Cr2(SO4)3 [R-3, No. 148]; vdW-DF2; lattice parameter a 8.279 Å; c-axis lattice parameter 22.458 Å; vs experiment: a = 8.124, c = 21.944 Å (diffraction)
SnNb2O6 [C2/c]; HSE06+D3; theoretical minimum direct band gap 2.66 eV
β-RuP4 [P-1]; revPBE; lattice parameter a 4.763 Å; b-axis length 7.229 Å; c-axis lattice parameter 7.607 Å; interaxial angle alpha 111.19 deg; angle between the a and c axes 90.37 deg; lattice angle γ 100.43 deg; vs experiment: a = 4.713 Å (diffraction, on the paper's own axes)
rock-salt ScN [Fm-3m]; PBE0; lattice parameter a 4.488 Å; vs experiment: a = 4.505 Å (NaCl type)
chalcopyrite MgSiP2, on the r2SCAN structure; r²SCAN with independent particles and HSE06's gap, where absorption reaches 1 per μm; theoretical optical (excitonic) gap 2.84 eV; vs experiment: band gap 2.34 eV (chalcopyrite, UV-vis-NIR transmittance)
TiBe12 [I4/mmm]; rev-vdW-DF2; magnetization M 0.0 μB/atom
LiLuF4 [I4_1/a, No. 88]; GGA-PBEsol; bulk modulus K 89 GPa; vs experiment: bulk modulus 85 GPa (scheelite, 298 K, Birch-Murnaghan fit, synchrotron powder XRD)
GdFeO3 [Pnma, No. 62]; PET-OMat, Reuss's bound at 300 K, on a structure that the potential relaxed and DFT didn't; bulk modulus K 165 GPa; vs experiment: bulk modulus 182 GPa (GdFeO3-type perovskite, isothermal, from high-pressure compression)
orthorhombic BaZn2As2; r²SCAN-L; ΔEf -0.8 eV/atom
GdMnO3 [Pnma, No. 62]; rev-vdW-DF2; volume 11 Å³ per atom; vs experiment: volume 11.59 Å³/atom (diffraction)
MnPSe3 [R-3, No. 148]; vdW-DF3-opt2 (remark: in its own antiferromagnetic order); magnetization M 0.0 μB/atom
L12 Mn3Ir [Pm-3m, No. 221]; revTPSS; volume 12 Å³ per atom